First-principles data

crystal	space group	method	remark	result	experiment
fcc cobalt	-	DFT (PBE)	-	cell volume per atom 10.9 Å³/atom	volume 11.13 Å³/atom (diffraction)
C2 Hg1 In1 Sc1	#115	DFT (PBE)	doubtful: the gap is so narrow that the bands may be crossed or inverted	calculated bandgap 0.11 eV	-